Simulation summary

| compound | space group | system | method | volume per atom [Å^3/atom] | expt. |
|---|---|---|---|---|---|
| black orthorhombic PbCsI₃ | - | ε_biax = +0.5% in the (001) plane | PBEsol | 44 | unstrained PbCsI3 (Pnma): volume = 44.39 Å³/atom (293 K, diffraction) |
| full-Heusler NbFe2Al | Fm-3m | - | SevenNet-l3i5 (machine-learned potential) | 13 | - |
| alpha-Ti | P6₃/mmc | ε_biax = +1.2% in the (101̄0) plane | EAM (force field) | 18 | unstrained Ti (P63/mmc): volume = 17.64 Å³/atom (diffraction) |
| NaAlHfO4 | I-4 | - | HSEsol | 16 | - |
| BaB₂SnO₆ | R3̄ | - | PBEsol | 13 | - |
| CuLaTe₂ | Pmma | - | HSE06 | 33 | - |
| Pb₇STe₆ | R3̄m | - | r²SCAN | 34 | - |
| AlB₂N₃ | Cmc2₁ | P = 4 GPa | r²SCAN | 7 | - |
| B1 AlP | - | - | LDA | 16 | - |
| Mg₅Cd₃S₆Se₂ | P3m1 | - | r²SCAN | 25 | - |
| Al₄Ni₃Fe | P4/mmm | - | r²SCAN | 12 | - |
| FeCrTa₂ | Fm3̄m | ε_biax = +2% in the (001) plane | PET-OMat-S (machine-learned potential) | 15 | - |
| PdNa₂F₆ | P3̄m1 | - | PBEsol | 13 | - |
| In3GaSb4 | I-42m | - | HSE06 | 33 | - |
| GaScYN₃ | P3m1 | under uniaxial strain of +1.5% in the [11̄00] direction | r²SCAN | 12 | - |
| Bi₂Ba₂O₂Te₃ | C2/m | - | PBEsol | 29 | - |